## Rh₇Zn in Fm3̄m
r2SCAN results
calculated density: 11.93 g/cm³
average nearest-neighbour interatomic distance: 2.684 Å
lattice parameter along the a axis: 7.590 Å
mean bond length between the Zn site and its 12 nearest neighbours: 2.684 Å

## HgCl₂ in Pnma
HSE06+D3 results
theoretical band gap E_g: 4.35 eV
experimental value: optical gap = 4.45 eV (300 K, optical absorption edge)

## MgTiRh4Zn2 in P4/mmm, +1.2% shear strain between [100] and [001]
r2SCAN results
DOS near E_F (about ±0.2 eV): 0.354 states/eV per atom
E_strained − E_unstrained: 0.622 meV/atom
shear stress: 1.187 GPa

## Sn₃In₃Cu₄ in P3m1
r2SCAN results
remark: doubtful
DOS near E_F (about ±0.2 eV): 0.293 states/eV per atom

## Zn₂Cd₃STe₄ in Cm
HSE06 results
min. Te–1NN distance: 2.658 Å
maximum first-shell Te–neighbour separation r_max: 2.851 Å

## Al₄Ni₂CoFeIr₄Zr₄ in I4̄2m, (001)-plane biaxial strain: +4.5%
r2SCAN results
net magnetic moment μ: 0.08 μB per atom

## CdAgSeF in P4/nmm
r2SCAN results
DOS near E_F (about ±0.2 eV): 0.116 states/eV per atom

## ZnCr₂N in P6₃/mmc
optB88-vdW results
ΔH_f: -0.39 eV per atom

## Ge₁₃C₃ in R3m
WC results
DOS near E_F (about ±0.4 eV): 0.079 states/eV per atom

## SnInCu in F4̄3m, uniaxially strained by +1% along [100]
r2SCAN results
calculated density: 7.686 g/cm³
average nearest-neighbour interatomic distance: 2.743 Å
min. Cu–1NN distance: 2.743 Å
maximum first-shell Cu–neighbour separation r_max: 2.762 Å

## Ni₃Co₄Ru in C2/m
SevenNet-l3i5 (machine-learned potential) results
remark: without LO-TO splitting
top zone-centre optical mode: 321 cm^-1

## Y2C3N6 in C2/m
AM05 results
remark: doubtful
directionally averaged hole effective mass (harmonic mean): 1.512 m_0

## TaSeS in P3̄m1
r2SCAN+D3(BJ) results
DOS near E_F (about ±0.4 eV): 0.479 states/eV per atom

## MgCdSSe in R3m, +1.5% uniaxial strain along [0001]
MACE-MPA-0 (machine-learned potential) results
E_strained − E_unstrained: 1.162 meV/atom
uniaxial stress σ (positive in tension): 0.937 GPa

## Pd₅Pt₂Fe₃ in P4/mmm
PET-OMat-S (machine-learned potential) results
ΔH_f: -0.09 eV per atom

## ZnMgO₂ in C2/m, pressure: 4 GPa
r2SCAN results
maximum first-shell Zn–neighbour separation r_max: 2.132 Å
relative volume variation: -2.078 %